Computed values

* FeB-type hafnium monosilicide: r2SCANh volume 16.9 Å³/atom; vs expt.: volume = 16.97 Å³/atom (diffraction)
* gahnite (zinc aluminate): revTPSS lattice constant a 8.122 Å; vs expt.: a = 8.089 Å (295 K, synchrotron powder X-ray diffraction)
* orthorhombic Ag8SnSe6, on the r2SCAN structure: B3LYP (remark: it relaxed far from the starting structure) theoretical least direct gap 1.10 eV; vs expt.: optical gap = 0.83 eV (β', 295 K, absorption edge)
* zinc arsenide in P42/nmc: revPBE lattice constant a 8.513 Å, lattice constant c 12.005 Å; vs expt.: a = 8.33, c = 11.78 Å
* Th3Si2 (thorium silicide) in P4/mbm: r2SCAN+rVV10 net moment 0.00 μB/atom
* In4(P2S6)3 in P21/c: PBE+D3 volume 22.1 Å³/atom; vs expt.: volume = 22.39 Å³/atom (diffraction)
* wurtzite ZnS in P63mc: r2SCAN+D3 elastic constant C33 156 GPa, elastic constant C44 29.5 GPa, elastic constant C66 34.4 GPa; vs expt.: C33 = 140 GPa (single crystal, ultrasonic), C44 = 28 GPa (single crystal, ultrasonic), C66 = 32.4 GPa
* L12 TiRh3: BLYP energy of formation -0.64 eV/atom